Calculated properties

Formula & Space group & Case & Functional & Result & experiment \\
\hline
rhombohedral perovskite LaCuO3 & - & Ra_La defect, 25% Ra & BEEF-vdW & electronic DOS in a window of about ±0.4 eV centered on the Fermi energy 0.391 states/eV per atom & - \\
AuSn & No. 62 & - & r²SCAN & atomic volume 22.0 Å³ per atom & AuSn (P63/mmc): volume = 22.35 Å³/atom (diffraction) \\
Hf2Ge & No. 140 & Lu_Hf defect, 1 in 16 & HSE & electronic DOS in a window of about ±0.4 eV centered on the Fermi energy 0.353 states/eV per atom & - \\
PtTa2Se6 & - & W substituting for Ta in a sheet, 1 in 6 & HSE & electronic DOS in a window of about ±0.4 eV centered on the Fermi energy 0.139 states/eV per atom & - \\